Task: estimate the r2SCAN+rVV10 result for Li$_{2}$MnSe$_{2}$ (space group Ibam).
Answer: largest local moment 4.03 Bohr magnetons, volume magnetization μ$_{0M}$ 0.00 T and energy advantage of parallel spin alignment over the best alternative arrangement -239 meV per magnetic atom

Q: What does r²SCAN give for V$_{2}$WO$_{6}$ (space group P4$_{2}$/mnm)?
A: The largest local moment is 1.42 Bohr magnetons, the volume magnetization μ$_{0M}$ is 0.00 T and the energy advantage of parallel spin alignment over the best alternative arrangement is -25 meV per magnetic atom.
In experiments on V2WO6 (P42/mnm), the ordered moment is 0.9 μB (for V, neutron powder diffraction).

Task: estimate the r2SCAN+U result for KNiRhF$_{6}$ (space group F$\bar{4}$3m).
Answer: largest local moment 1.75 Bohr magnetons, volume magnetization μ$_{0M}$ 0.00 T and energy advantage of parallel spin alignment over the best alternative arrangement -7 meV per magnetic atom

Q: What does r2SCAN+rVV10 give for ThMn$_{2}$C (space group P4/nmm) (remark: the magnetic order is undecided)?
A: The largest local moment is 3.34 Bohr magnetons, the volume magnetization μ$_{0M}$ is 0.00 T, the magnitude of the spin polarization at the Fermi level is 0.0 % and the energy advantage of parallel spin alignment over the best alternative arrangement is -315 meV per magnetic atom.

Task: estimate the r²SCAN result for Ni$_{2}$PdO$_{3}$ (space group P$\bar{3}$m1).
Answer: largest local moment 1.51 Bohr magnetons and volume magnetization μ$_{0M}$ 0.00 T

Q: What does r2SCAN+U give for Ca$_{3}$MnO$_{4}$ (space group C2/m)?
A: The largest local moment is 4.34 Bohr magnetons, the volume magnetization μ$_{0M}$ is 0.00 T and the energy advantage of parallel spin alignment over the best alternative arrangement is -3 meV per magnetic atom.

Task: estimate the r²SCAN result for SrCo$_{2}$Ge$_{2}$ (space group I4/mmm).
Answer: largest local moment 1.33 Bohr magnetons, volume magnetization μ$_{0M}$ 0.00 T, magnitude of the spin polarization at the Fermi level 0.0 % and energy advantage of parallel spin alignment over the best alternative arrangement -31 meV per magnetic atom

Task: estimate the PBE result for Tc$_{2}$FeSb (space group Fm$\bar{3}$m).
Answer: largest local moment 2.75 Bohr magnetons, volume magnetization μ$_{0M}$ 0.00 T, magnitude of the spin polarization at the Fermi level 0.0 % and energy advantage of parallel spin alignment over the best alternative arrangement -21 meV per magnetic atom